Computed values

We ran AM05 on BiAgCa2Te4 (P2/m, monoclinic) and found that its volume is 31 Å³ per atom.
When Co4Cu5 (I4/mmm) is calculated with SevenNet-0 (machine-learned potential), the bulk modulus is 178 GPa.
When HgZrS2 (R-3m, rhombohedral) is calculated with PET-OMAD-S (machine-learned potential), the lowest optical phonon at the zone centre (negative if imaginary) is 19.57 cm⁻¹.
When HgO (Imm2) is measured, the volume is 16.13 Å³/atom (diffraction). We ran SevenNet-l3i5 (machine-learned potential) on HgO (mercuric oxide) (R3m, rhombohedral) and found that its volume is 18 Å³ per atom.
We ran HSE06 hybrid DFT on LuLa6Se8 (Fm-3m, cubic) and found that its Poisson's ratio (Hill average) is 0.266, its longitudinal speed of sound in a polycrystal is 4.260 km/s, its transverse speed of sound in a polycrystal is 2.407 km/s and its elastic Debye temperature is 258.2 K.
We ran DFT-LDA on Hg2U (P6/mmm, hexagonal) (remark: without LO-TO splitting) and found that its top optical phonon is 124 cm⁻¹.
We ran DFT (PBEsol) on In3Pt2 (P-3m1, trigonal) (uniaxially strained by -3% along [0001]) and found that its theoretical band gap is 0.0 eV.
When TiNbRu2Co2 (Imm2) (+2.25% biaxial strain in the (010) plane) is calculated with DFT-LDA, the density of states within about 0.2 eV of the Fermi level is 1.281 states/eV per atom.
We ran DFT (PBEsol) on V3B2 (P4/mbm, tetragonal) and found that its refractive index at 589 nm is 3.568 and its refractive index at 193 nm is 1.456.
When Pb3AsClBr2 (P4/mmm, tetragonal) is calculated with DFT (PBEsol), the Poisson's ratio (Hill average) is 0.294, the longitudinal speed of sound in a polycrystal is 3.110 km/s, the transverse speed of sound in a polycrystal is 1.681 km/s and the elastic Debye temperature is 176.8 K.
We ran r2SCAN+rVV10 on PbS3 (P21/m) (at 6 GPa) and found that its volume is 21 Å³ per atom.
We ran r2SCAN meta-GGA on Mo3Si5Ge (C2) and found that its volume is 14 Å³ per atom.